Calculated properties

- Ga5Al2P2As5 [R3m], +1.5% uniaxial strain along [1-100]: PET-MAD-S 1.6+D3(BJ) (machine-learned potential) E(ε) − E(0) 1.598 meV per atom, longitudinal stress in uniaxial tension (+) or compression (−) 1.613 GPa
- BaSrZr2O6 [Imm2], -1.2% uniaxial strain along [001]: SevenNet-l3i5 (machine-learned potential) atomic volume 14.8 Å3/atom
- ScInN₂ [Pmm2, no. 25], (001) in-plane biaxial strain of -1.5%: GGA-PBEsol E(ε) − E(0) 7.251 meV per atom, ⟨σ∥⟩ (tension positive) -6.390 GPa
- MgCdHgSe₃ [P3m1, no. 156]: r2SCAN+rVV10 (remark: without LO-TO splitting) highest optical phonon frequency at Γ 287 cm⁻¹
- Pb2Zn2S3Se [P3m1]: AM05+U hole effective mass mh* harmonically averaged over directions 0.737 mₑ
- lutetium trifluoride [P-3c1, no. 165], [0001] axis strained uniaxially by +2.4%: GGA-PBEsol hole effective mass mh* harmonically averaged over directions 2.916 mₑ, longitudinal stress in uniaxial tension (+) or compression (−) 4.838 GPa
- Al₇PAs₆ [R3, no. 146]: GGA-PBEsol elastic modulus C13 39.25 GPa, elastic modulus C33 144.3 GPa, elastic modulus C44 35.70 GPa, Hill-averaged Poisson ratio 0.270, Vickers hardness predicted by an empirical model 6.097 GPa, vL (polycrystal) 6.022 km s⁻¹
- tetragonal rutile stannic oxide: GGA-PBE elastic modulus C13 127.3 GPa, elastic modulus C33 374.7 GPa, elastic modulus C44 84.36 GPa, Hill-averaged Poisson ratio 0.289, vL (polycrystal) 6.546 km s⁻¹, speed of sound (shear waves, polycrystal) 3.565 km s⁻¹; vs experiment: C13 = 156 GPa (single crystal, ultrasonic pulse superposition), C33 = 449.6 GPa (cassiterite (rutile structure), 298 K), C44 = 103.1 GPa (single crystal, 300 K), Poisson's ratio = 0.29 (single crystal, Voigt-Reuss-Hill average of ultrasonic elastic constants), longitudinal speed of sound = 7.046 km/s (single crystal, Voigt-Reuss-Hill average of ultrasonic elastic constants), transverse speed of sound = 3.4 km/s (cassiterite)
- SnMgO₂ [P4mm, no. 99]: rVV10 (remark: doubtful) hole effective mass mh* harmonically averaged over directions 1.721 mₑ
- PtCuAl₄ [I422, no. 97]: r²SCAN theoretical energy gap 0.00 eV
- RuCoNiSi6 [P3m1], +1.5% biaxial strain in the (10-10) plane, other dimensions held: GGA-PBEsol avg. NN distance rNN 2.332 Å, min. Si–1NN distance 2.283 Å, maximum first-shell bond length around silicon 3.007 Å
- WBC [P-6m2, no. 187]: PET-OMat-S (machine-learned potential) lowest ω_opt(Γ) (< 0 if imaginary) -252.3 cm⁻¹
- Nd2BiO2 [I4/mmm], -1% biaxial strain in the (001) plane: GGA-PBEsol unit-cell parameter a 3.889 Å, cell parameter along the c axis 13.77 Å, mass density 8.448 g/cm^3, avg. NN distance rNN 2.530 Å, min. Nd–1NN distance 2.272 Å, maximum first-shell bond length around neodymium 2.272 Å; vs experiment: unstrained Nd2BiO2 (I4/mmm): a = 3.993 Å (powder)
- TiMo₃S₈ [P-6m2, no. 187], under biaxial strain of -3% in the (0001) plane, other dimensions fixed: rev-vdW-DF2 (remark: doubtful: the average over energy may be far from the value at the Fermi level itself, and can even change the other way) DOS near EF (about ±0.4 eV) 0.143 states/eV per atom
- rutile molybdenum dioxide: GGA-PBE atomic volume 11.1 Å3/atom; vs experiment: volume = 11.02 Å³/atom (diffraction)
- In2AlN3 [Cmc21]: HSE06@PBE theoretical minimum vertical band gap 1.449 eV
- cuprous bromide-IV [P4/nmm, no. 129]: GW (G0W0 from PBE) theoretical energy gap 1.89 eV; vs experiment: CuBr (cubic, F-43m): band gap = 2.94 eV (300 K, direct)
- YLuO₃ [P3m1, no. 156]: PBE0@PBE theoretical energy gap 6.66 eV
- MgCdZnTe₃ [P3m1, no. 156]: MACE-MPA-0 (machine-learned potential) (remark: without LO-TO splitting) highest optical phonon frequency at Γ 174 cm⁻¹
- InSnTe₂ [P4/mmm, no. 123]: LDA DOS near EF (about ±0.2 eV) 0.437 states/eV per atom, ⟨vF⟩ 5.831 10⁵ m/s
- SiSn [R3m, no. 160], (0001) in-plane biaxial strain of -2%: GGA-PBEsol hole effective mass mh* harmonically averaged over directions 0.115 mₑ, E(ε) − E(0) 10.11 meV per atom, ⟨σ∥⟩ (tension positive) -3.083 GPa
- Mg₇Li [P-6m2, no. 187], under biaxial strain of -1.5% in the (0001) plane, other dimensions fixed: PET-MAD-S 1.6 (machine-learned potential) E(ε) − E(0) 3.011 meV per atom, ⟨σ∥⟩ (tension positive) -1.489 GPa
- wurtzite InN [P63mc]: PBE+D3 (remark: without LO-TO splitting) highest optical phonon frequency at Γ 558 cm⁻¹; vs experiment: InN (F-43m): highest zone-centre phonon = 457 cm⁻¹ (film, Raman scattering)
- LuMn₄P₁₂ [Im-3, no. 204]: GGA-PBE heat of formation -0.46 eV per atom
- Sn₂Ge₂SSe₃ [Pm, no. 6], 2 GPa: rev-vdW-DF2 unit-cell parameter a 4.344 Å, b 3.952 Å, cell parameter along the c axis 10.92 Å, mass density 5.771 g/cm^3, avg. NN distance rNN 2.632 Å
- H2CdGeO4 [Pm], +0.5% biaxial strain in the (001) plane: GGA-PBEsol unit-cell parameter a 4.600 Å, b 3.048 Å, cell parameter along the c axis 5.129 Å, mass density 5.804 g/cm^3, avg. NN distance rNN 1.401 Å, maximum first-shell bond length around cadmium 2.816 Å
- strontium lanthanum gallate [I4mm, no. 107], +2% [110] uniaxial strain, lateral dimensions fixed: WC CBM effective mass 0.75 mₑ
- α-cristobalite silicon dioxide [P4₁2₁2, no. 92]: SevenNet-0 (machine-learned potential) total-energy difference E − E_C2/c -9.03 meV per atom
- CdPtH₆ [R-3m, no. 166]: PBE+D3(BJ) heat of formation 0.08 eV per atom
- Hf₂TiN₃ [Immm, no. 71], (010) in-plane biaxial strain of -3%: GGA-PBEsol DOS near EF (about ±0.2 eV) 0.349 states/eV per atom, E(ε) − E(0) 45.75 meV per atom, ⟨σ∥⟩ (tension positive) -24.53 GPa
- BaAl₂TiO₆ [R32, no. 155]: RPBE theoretical minimum vertical band gap 1.717 eV
- yttrium monotelluride [Fm-3m, no. 225], at the lattice parameters of LaTe: PET-MAD-S 1.6 (machine-learned potential) (remark: without LO-TO splitting) highest optical phonon frequency at Γ 123 cm⁻¹